DFT results

Sc3Hf2N4 (P-3m1) was studied in rev-vdW-DF2, where its volume equals 12.9 Å³ per atom.
InZn3CuS5 (C222_1) was studied in r2SCAN, where its volume equals 20.2 Å³ per atom.
δ1-MoN was studied in r2SCAN, where its volume equals 10.1 Å³ per atom. In experiments on MoN (P63mc), the volume is 10.01 Å³/atom (diffraction).
ScKGe2O6 (C2/c) was studied in r2SCAN, where its volume equals 13.2 Å³ per atom.